InAlSb2 (P-4m2), at 3 GPa by SevenNet-l3i5 (machine-learned potential) => average volume per atom 31.2 Å^3/atom
Li2TaNbO6 (Amm2), (001) plane strained biaxially by -0.5% by PET-OMat-S (machine-learned potential) => average volume per atom 14.3 Å^3/atom
Ba2Fe2OS2F2 (I4/mmm) by PET-OMat-S (machine-learned potential) => average volume per atom 19.0 Å^3/atom [experiment: volume = 18.03 Å³/atom (diffraction)]
Zn8SeTe7 (P3m1) by r2SCAN+rVV10 => average volume per atom 27.4 Å^3/atom
TaTe2H (R3m) by HSE06+D3 => average volume per atom 20.1 Å^3/atom
magnesium orthogermanate (Mg2GeO4) (Fd-3m), (001) plane strained biaxially by -1% by PET-OMat-S (machine-learned potential) => average volume per atom 10.3 Å^3/atom [experiment: unstrained Mg2GeO4 (Fd-3m): volume = 10.01 Å³/atom (diffraction)]
Li2CdSiSe2Te2 (Fmm2) by GGA-PBEsol => average volume per atom 26.4 Å^3/atom
HfNbInC (P-3m1) by rVV10 => average volume per atom 17.1 Å^3/atom
Rb4Br3I (Cmmm) by HSE => average volume per atom 44.7 Å^3/atom
Rh2B3 (P63/mmc) by SCAN => average volume per atom 9.7 Å^3/atom
CsMgSbBr6 (P312), at 3 GPa by HSE => average volume per atom 33.5 Å^3/atom
SnGe4SSe4 (R3m), ε_[0001] = -2%, uniaxial by DFT-LDA (remark: doubtful: it relaxed to a cell whose proportions differ from the given one's by over 8%) => average volume per atom 21.6 Å^3/atom